First-principles data

cesium silicide CsSi (I4̄) by r2SCAN+rVV10 -> volume 39.6 Å³ per atom; vs observed: CsSi (P-43n): volume 38.53 Å³/atom (293 K, diffraction)
intermetallic LuSc₂Hf₆ (Cmcm) by r2SCAN -> volume 23.2 Å³ per atom
rock-salt YSb (Fm-3m), no spin by PBE -> volume 29.9 Å³ per atom; vs observed: YSb (Fm-3m): volume 29.28 Å³/atom (diffraction)
antifluorite Cl₆K₂Re by HSE06 -> volume 27.8 Å³ per atom; vs observed: volume 26.64 Å³/atom (diffraction)
lanthanum scandium oxide La₂ScO₄ (Cmce) by PBE -> volume 15.0 Å³ per atom
sodium cobalt iron oxide Na₃Co₂Fe₂O₈ (P2/m) by r2SCAN+U -> volume 10.5 Å³ per atom
cesium calcium antimonide CsCaSb (P6₃/mmc) by PBE -> volume 47.7 Å³ per atom
Zn3MnTe4 (R3m) by r2SCAN -> volume 29.2 Å³ per atom
rubidium silver fluoride Rb₂AgF₄ (Cmce) by r2SCAN -> volume 19.2 Å³ per atom
O₄Pa₂S (R3̄m) by r2SCAN -> volume 15.4 Å³ per atom
As₄Ge₂MnZn (P222₁) by r2SCAN -> volume 23.0 Å³ per atom
LiHfIrPb (F-43m) by r2SCAN -> volume 17.3 Å³ per atom